GGA-PBEsol gives gold aluminum sulfide (AuAlS₃) (Cc) a density of 5.476 g/cm³, a mean distance to the nearest neighbour of 2.354 Å, a lattice constant a of 5.465 Å, a lattice constant b of 11.26 Å, a lattice constant c of 6.774 Å and a β of the conventional cell of 111.3 °.

GGA-PBEsol gives lead hafnium titanium oxide (Pb₂HfTiO₆) (Imm2) a density of 9.331 g/cm³, a mean distance to the nearest neighbour of 2.041 Å, a lattice constant a of 5.694 Å, a lattice constant b of 8.003 Å, a lattice constant c of 5.755 Å and a mean distance from the Hf site to its 6 nearest neighbours of 2.074 Å.

GGA-PBE gives AgLaTe2 (R-3m) a density of 6.573 g/cm³, a mean distance to the nearest neighbour of 3.145 Å, a lattice constant a of 4.629 Å, a lattice constant c of 20.50 Å and a mean distance from the Ag site to its 6 nearest neighbours of 3.116 Å.

When CoPS3 (C2/m) is measured, a = 5.901 Å (on the paper's own axes). rev-vdW-DF2 predicts that CoPS₃ (C2/m) has a density of 3.568 g/cm³, a mean distance to the nearest neighbour of 2.159 Å, a lattice constant a of 5.790 Å, a lattice constant b of 9.996 Å, a lattice constant c of 6.281 Å and a β of the conventional cell of 107.6 °.

GGA-PBEsol gives Zr4GaAlC2 (P-6m2) a density of 5.989 g/cm³, a mean distance to the nearest neighbour of 2.460 Å, a lattice constant a of 3.296 Å, a lattice constant c of 14.32 Å and a mean distance from the Zr site to its 3 nearest neighbours of 2.279 Å.

GGA-PBE gives AuAgPd2In2 (P-6m2) a density of 11.33 g/cm³, a mean distance to the nearest neighbour of 2.755 Å, a lattice constant a of 4.665 Å, a lattice constant c of 5.810 Å and a mean distance from the Pd site to its 14 nearest neighbours of 3.038 Å.

GGA-PBEsol gives L12 Fe₃Pt (Pm-3m) ((001)-plane biaxial strain: -1.2%) a density of 12.07 g/cm³, a mean distance to the nearest neighbour of 2.576 Å, a shortest distance from Fe to its first shell of neighbours of 2.576 Å, a longest distance from Fe to its first shell of neighbours of 2.617 Å and a strain normal to the (001) plane of 1.935 %.

r²SCAN gives BaSrHfSnO₆ (P4₂/m) a density of 7.379 g/cm³, a mean distance to the nearest neighbour of 2.203 Å, a lattice constant a of 5.807 Å and a lattice constant c of 8.249 Å.

GGA-PBE predicts that scandium titanium nitride (ScTi₃N₄) (Pm-3m) ((001)-plane biaxial strain: -2%) has a density of 5.246 g/cm³, a mean distance to the nearest neighbour of 2.110 Å, a shortest distance from N to its first shell of neighbours of 2.110 Å, a longest distance from N to its first shell of neighbours of 2.173 Å and a strain normal to the (001) plane of 0.892 %.

GGA-PBE gives Hf2SnO6 (Immm) a density of 9.541 g/cm³, a mean distance to the nearest neighbour of 2.194 Å, a lattice constant a of 3.564 Å, a lattice constant b of 5.101 Å, a lattice constant c of 10.95 Å and a mean distance from the Sn site to its 8 nearest neighbours of 2.217 Å.

r²SCAN predicts that barium lead tin oxide (BaPbSn₂O₆) (P4/mmm) has a density of 8.146 g/cm³, a mean distance to the nearest neighbour of 2.216 Å, a lattice constant a of 4.105 Å, a lattice constant c of 8.201 Å and a mean distance from the Pb site to its 12 nearest neighbours of 2.890 Å.

GGA-PBEsol gives the Pt-Ag-Cu-Ni compound PtAgCuNi (Pmmm) a density of 13.29 g/cm³, a mean distance to the nearest neighbour of 2.586 Å, a lattice constant a of 2.747 Å, a lattice constant b of 4.382 Å, a lattice constant c of 4.414 Å and a mean distance from the Ni site to its 12 nearest neighbours of 2.705 Å.

GGA-PBE gives Ni2InSn (Fm-3m) (-1% biaxial strain in the (001) plane) a density of 9.239 g/cm³, a mean distance to the nearest neighbour of 2.736 Å, a shortest distance from In to its first shell of neighbours of 2.736 Å, a longest distance from In to its first shell of neighbours of 2.736 Å and a strain normal to the (001) plane of 1.401 %.

In the lab, Mo3Ga (Pm-3n) shows a = 4.94 Å (A15). r²SCAN gives A15 Mo3Ga (Pm-3n) a density of 9.818 g/cm³, a mean distance to the nearest neighbour of 2.546 Å, a lattice constant a of 4.946 Å and a mean distance from the Ga site to its 12 nearest neighbours of 2.765 Å.

GGA-PBE gives CoNi₂SO₆ (R3) a density of 5.198 g/cm³, a mean distance to the nearest neighbour of 1.816 Å, a lattice constant a of 4.943 Å and a mean distance from the S site to its 6 nearest neighbours of 1.762 Å.

r²SCAN predicts that Zn2SeO (P3m1) has a density of 5.532 g/cm³, a mean distance to the nearest neighbour of 2.128 Å, a lattice constant a of 3.636 Å, a lattice constant c of 11.84 Å and a mean distance from the O site to its 4 nearest neighbours of 2.101 Å.

GGA-PBEsol predicts that cadmium bismuth arsenide (Cd₃BiAs) (Cmme) has a density of 7.522 g/cm³, a mean distance to the nearest neighbour of 2.768 Å, a lattice constant a of 7.933 Å, a lattice constant b of 10.58 Å, a lattice constant c of 6.535 Å and a mean distance from the Bi site to its 6 nearest neighbours of 3.073 Å.

GGA-PBEsol predicts that LiBOTe (Pmm2) has a density of 4.654 g/cm³, a mean distance to the nearest neighbour of 1.925 Å, a lattice constant a of 2.764 Å, a lattice constant b of 4.159 Å, a lattice constant c of 5.007 Å and a mean distance from the O site to its 2 nearest neighbours of 1.572 Å.

GGA-PBEsol predicts that manganese tantalum oxide (Mn₂Ta₂O₇) (Fd-3m) (remark: not the ground state) has a density of 7.273 g/cm³, a mean distance to the nearest neighbour of 2.027 Å, a lattice constant a of 10.22 Å and a mean distance from the Mn site to its 2 nearest neighbours of 2.212 Å.

r²SCAN gives lutetium gallium aluminum oxide (Lu₂GaAlO₆) (Cm) a density of 7.673 g/cm³, a mean distance to the nearest neighbour of 1.927 Å, a lattice constant a of 12.17 Å, a lattice constant b of 3.237 Å, a lattice constant c of 5.974 Å and a β of the conventional cell of 93.53 °.

In the lab, HCoO2 (R-3m) shows a density of 4.72 g/cm³. GGA-PBEsol predicts that HCoO2 (Cmcm) has a density of 5.089 g/cm³, a mean distance to the nearest neighbour of 1.550 Å, a lattice constant a of 2.836 Å, a lattice constant b of 11.32 Å, a lattice constant c of 3.739 Å and a mean distance from the Co site to its 6 nearest neighbours of 1.897 Å.

In experiments on Ni2Al3 (P-3m1), the density is 4.787 g/cm³ (X-ray) and a = 4.036, c = 4.9 Å. GGA-PBEsol predicts that delta-Ni₂Al₃ has a density of 4.880 g/cm³, a mean distance to the nearest neighbour of 2.420 Å, a lattice constant a of 4.001 Å, a lattice constant c of 4.869 Å and a mean distance from the Al site to its first shell of neighbours of 2.605 Å.

GGA-PBE gives rubidium tin fluoride (Rb₂SnF₆) (P-3m1) a density of 4.086 g/cm³, a mean distance to the nearest neighbour of 2.232 Å, a lattice constant a of 6.186 Å, a lattice constant c of 4.949 Å and a mean distance from the Sn site to its 6 nearest neighbours of 2.010 Å.

GGA-PBEsol predicts that ordered InSb₀.₅As₀.₅ (P-4m2) has a density of 5.639 g/cm³, a mean distance to the nearest neighbour of 2.703 Å, a lattice constant a of 4.462 Å, a lattice constant c of 6.304 Å and a shortest distance from In to another atom of 2.672 Å.